Computed values

| Crystal | Space group | Case | Theory | Remark | Result | expt. |
|---|---|---|---|---|---|---|
| orthorhombic Ti<sub>3</sub>NTe | Cmcm | Zr-for-Ti substitution (site 2 of 2), substituted fraction x = 1/18 | DFT-PBEsol | - | electronic density of states near the Fermi level (within about 0.4 eV) 0.698 states/eV per atom | - |
| triclinic Zn<sub>2</sub>BiVO<sub>6</sub> | P-1 | Ti-for-Bi substitution, substituted fraction x = 1/4 | vdW-DF-cx | - | total spin magnetic moment of the cell 1 μB; largest local spin magnetic moment μ<sub>spin</sub> 0.720 μB | - |
| CaLa2Ni2 | Cmmm | (100) surface, 8.3 Å film | N12 | - | specific surface energy 0.95 J/m2 | - |
| orthorhombic MgYPd(001) surface | Pnma | 17.1 Å thin film | DFT-PBEsol | - | electronic density of states near the Fermi level (within about 0.2 eV) 0.742 states/eV per atom | - |
| monoclinic Zr<sub>2</sub>Ti<sub>2</sub>C<sub>3</sub>(001) surface | C2/m | 10.5 Å thin film | DFT-PBEsol | - | workfunction 3.32 eV | - |
| monoclinic Cd<sub>2</sub>Sn<sub>2</sub>Bi<sub>3</sub>Sb | C2 | - | PET-MAD-S 1.6 (machine-learned potential) | - | cell volume per atom 37.3 Å³/atom | - |
| tetragonal TaW<sub>2</sub>Mo<sub>5</sub> | I4/mmm | - | rev-vdW-DF2 | - | electronic density of states near the Fermi level (within about 0.4 eV) 0.494 states/eV per atom | - |
| hexagonal Hf<sub>4</sub>BiAsP<sub>2</sub>(11-20) surface | P-6m2 | 3.7 Å thin film | DFT-PBEsol | - | workfunction 4.58 eV | - |
| hexagonal MnCoGe(10-10) surface | P-62m | 21.0 Å thin film | MACE-MPA-0 (machine-learned potential) | - | specific surface energy 1.73 J/m2 | - |
| ScHCl | R-3m | W substituting for Sc, 1 in 8 | HSE06+D3(BJ) | - | ΔE<sub>sub</sub> 6.07 eV | - |
| CrB-type niobium monoboride(100) surface | Cmcm | 8.2 Å thin film | DFT-HSE06 | - | computed band gap 0.00 eV | bulk NbB (Cmcm): band gap 0 eV (a metal, no gap) |
| Ti3AlN | Cmcm | - | DFT-r2SCAN | - | Debye temperature from elastic constants 686.7 K | - |
| Fe<sub>2</sub>Ge | - | (110) film, thickness ~11 Å, Mn replacing the outermost Fe atoms | HISS | doubtful | workfunction 4.18 eV | - |
| tetragonal barium titanium sulfide | P4mm | - | SevenNet-l3i5 (machine-learned potential) | - | cell volume per atom 22.7 Å³/atom | BaTiS3 (P63/mmc): volume 22.92 Å³/atom (diffraction) |
| monoclinic Li<sub>2</sub>MgSnSe<sub>4</sub> | Pc | - | DFT-PBEsol | - | m<sub>h</sub>* (harmonic average over directions) 0.554 m0 | - |
| monoclinic IrBiSe(100) surface | P2<sub>1</sub>/c | 12.7 Å thin film | DFT-r2SCAN | - | conduction band minimum below the vacuum level 4.35 eV | - |
| monoclinic ordered Sn<sub>0.25</sub>Ge<sub>0.75</sub>Se<sub>0.25</sub>Te<sub>0.75</sub> | Cm | neutral Te vacancy (next to 4 Ge and 2 Sn), cell size N<sub>atoms</sub> = 48 | HSEsol | doubtful | computed width of the largest electronic gap close to E<sub>F</sub> 0.241 eV; computed E<sub>gap</sub> (HOMO-LUMO) 0.241 eV | - |
| orthorhombic In<sub>2</sub>SnMoO<sub>8</sub> | Cmmm | - | DFT-PBEsol | - | cell volume per atom 12.4 Å³/atom | - |
| monoclinic Ag<sub>2</sub>Ga<sub>2</sub>SO<sub>3</sub> | C2 | - | SevenNet-l3i5 (machine-learned potential) | - | cell volume per atom 15.8 Å³/atom | - |
| monoclinic ordered Ga<sub>0.625</sub>Al<sub>0.375</sub>As<sub>0.875</sub>Sb<sub>0.125</sub> | Pm | Be-for-Al substitution (site 1 of 3), substituted fraction x = 1/6 | DFT-HSE06 | - | ΔE<sub>sub</sub> 1.34 eV | - |
| rhombohedral Pb<sub>4</sub>CdSTe<sub>4</sub> | R-3m | - | DFT-PBEsol | - | B<sub>0</sub> 50 GPa | - |
| monoclinic Bi<sub>12</sub>As<sub>4</sub>SbS<sub>23</sub> | Cm | - | DFT-r2SCAN | - | computed width of the largest electronic gap close to E<sub>F</sub> 0.665 eV; computed E<sub>gap</sub> (HOMO-LUMO) 0.055 eV | - |
| tetragonal PdNi<sub>2</sub>Si<sub>2</sub> | P4/mbm | - | DFT-HSE06 | - | electronic density of states near the Fermi level (within about 0.4 eV) 0.115 states/eV per atom | - |
| ZrO2 | P42/nmc | Zn substituting for Zr, 1 in 8 | DFT-HSE06 | doubtful: it includes the strain energy of another functional's geometry | ΔE<sub>sub</sub> 12.04 eV | - |